Computed values

HSEsol predicts that cubic NiAl intermetallic (#198) has a volume of 12 Å³/atom. Experimentally, NiAl (Pm-3m) has a volume of 11.96 Å³/atom (diffraction). r²SCAN+SOC gives LaScTa2O8 (C2) (-3% biaxial strain in the (100) plane) a volume of 12 Å³/atom. MACE-MPA-0 (machine-learned potential) predicts that monoclinic ZrTa2W3 intermetallic (#10) has a volume of 18 Å³/atom. r2SCAN gives Ge4S2SeTe (Cm) (remark: doubtful: it relaxed to a cell whose proportions differ from the given one's by over 8%) a volume of 24 Å³/atom.